Simulation summary

compound; space group; case; experiment; method; remark; result
SbFeO3; R3c; +2.25% shear strain between [11-20] and [0001]; -; PBE; -; computed direct gap Eg,dir 1.059 eV
MoWO6; Fm-3m; +2.4% biaxial strain in the (001) plane; -; PBE; -; V/N 15 Å³/atom
magnesium orthotellurate; R-3; -; -; PBEsol; doubtful; hole effective mass mh* harmonically averaged over directions 3.574 m_0
AlInO3; R3c; -; -; PBEsol; -; "C13 92.36 GPa; C33 250.9 GPa; C44 93.61 GPa; Poisson's ratio (Voigt–Reuss–Hill average) 0.263; aggregate compressional wave velocity VP 7.164 km/s; shear sound speed (polycrystalline) 4.061 km/s"
TiVCN; R3m; +2.4% uniaxial strain along [0001]; -; MS2; -; "density of states within about 0.2 eV of the Fermi energy 0.411 states/eV per atom; mean Fermi velocity ⟨vF⟩ 4.270 10⁵ m/s"
TaLaPb2O6; C2/m; -; -; PBE; -; computed bandgap energy 1.9 eV
CoMnSr2O6; P4/mmm; +3.6% shear strain between [100] and [001]; -; PBE; -; net spin moment 0.5 Bohr magnetons per atom
Ge2Sc2Te5; P-3m1; +1% uniaxial strain along [1-100]; -; LDA; doubtful; electron effective mass m* 0.42 m_0
palladium dioxide; Fm-3m; -; -; MACE-MPA-0 (machine-learned potential); -; relative energy (rutile phase = 0) 244.7 meV atom⁻¹
magnesium oxide; -; +3% uniaxial strain along [111], other dimensions held; "unstrained MgO (Fm-3m): refractive index 1.736 (visible spectrum); unstrained MgO (rocksalt, Fm-3m): electronic permittivity 2.94"; LDA; -; "one-third of the trace of the high-frequency dielectric tensor 3.252; isotropically averaged refractive index n(λ → ∞) 1.803; double refraction (ne − no) 0.015"
Ta3N5; Cmcm; -1% biaxial strain in the (001) plane; -; HSE06@PBE; -; computed bandgap energy 2.3 eV
rhombohedral antimony telluride; -; -; band gap 0.3 eV (tetradymite, 298 K); rev-vdW-DF2; -; computed bandgap energy 0.0 eV
GaIn2Sb2As; Imm2; -; -; PBE; doubtful: it includes the strain energy of another functional's geometry; enthalpy of formation -0.2 eV/atom
AuBaTeF; P4/nmm; -; -; LDA; -; V/N 23 Å³/atom
Zn2SSe; P-4m2; +1% biaxial strain in the (001) plane; -; PBE; -; "hole effective mass mh* harmonically averaged over directions 0.285 m_0; strain energy Es 0.911 meV atom⁻¹; mean in-plane stress σ∥ (positive = tensile) 0.789 GPa"
rock-salt indium nitride; -; -; InN (P63mc): volume 15.39 Å³/atom (diffraction); TPSS; -; V/N 13 Å³/atom
SnTe2; -; sheet; -; r²SCAN; -; density of states within about 0.2 eV of the Fermi energy 0.347 states/eV per atom
ZrSiC2; R3m; -0.8% uniaxial strain along [0001]; -; PBEsol; -; "cell parameter a 3.294 Å; c 16.75 Å; ρ_calc 4.538 g cm⁻³; ⟨dNN⟩ 1.966 Å; minimum distance from Zr to its nearest neighbors 2.109 Å; d_max from Zr to its first coordination shell 2.228 Å"
ZrI4; C2/c; -0.75% biaxial strain in the (001) plane; -; PBE+D3(BJ); -; V/N 39 Å³/atom
FeCrLa2O6; P4/mmm; -; -; PBE; not the ground state; V/N 12 Å³/atom
InLiCs2Cl4; P4mm; on the lattice of Cs2LiAgCl4; -; PW91; -; electron effective mass m* 0.54 m_0
YbNbO4; Cmmm; -; YbNbO4 (monoclinic fergusonite, C2/c): band gap 4.9 eV (powder, UV-vis diffuse reflectance); mBJ; 4f levels left out; computed direct gap Eg,dir 3.224 eV
IrCoMn; Imma; -; -; SevenNet-l3i5 (machine-learned potential); not the ground state; min. optical phonon freq. at Γ (imag. as negative) -83.44 cm⁻¹
Ru6BSi2; P-62m; -; -; PBE; -; enthalpy of formation -0.3 eV/atom
Mo3Hf2N5; R-3m; -; -; MACE-MPA-0 (machine-learned potential); -; V/N 11 Å³/atom
potassium hexachlorotungstate(IV); Fm-3m; -; -; PBE; -; V/N 28 Å³/atom
ZrAlCN; P4/mmm; -1.5% biaxial strain in the (001) plane; -; PBEsol; -; "density of states within about 0.2 eV of the Fermi energy 0.245 states/eV per atom; strain energy Es 8.805 meV atom⁻¹; mean in-plane stress σ∥ (positive = tensile) -8.666 GPa"
Al2Ga; P-3m1; -; -; PET-OMAD-S (machine-learned potential); without LO-TO splitting; top zone-centre optical mode 277 cm⁻¹
Ta2LiNaO6; R32; -; -; PBE; -; V/N 12 Å³/atom
HfNbC2; P4/mmm; +1.5% biaxial strain in the (001) plane; -; PBEsol; -; V/N 12 Å³/atom
MnNbB2; Amm2; -; -; r²SCAN; -; net spin moment 0.6 Bohr magnetons per atom
Ga3InSe3S; P3m1; -; -; r2SCAN+rVV10; -; hole effective mass mh* harmonically averaged over directions 0.302 m_0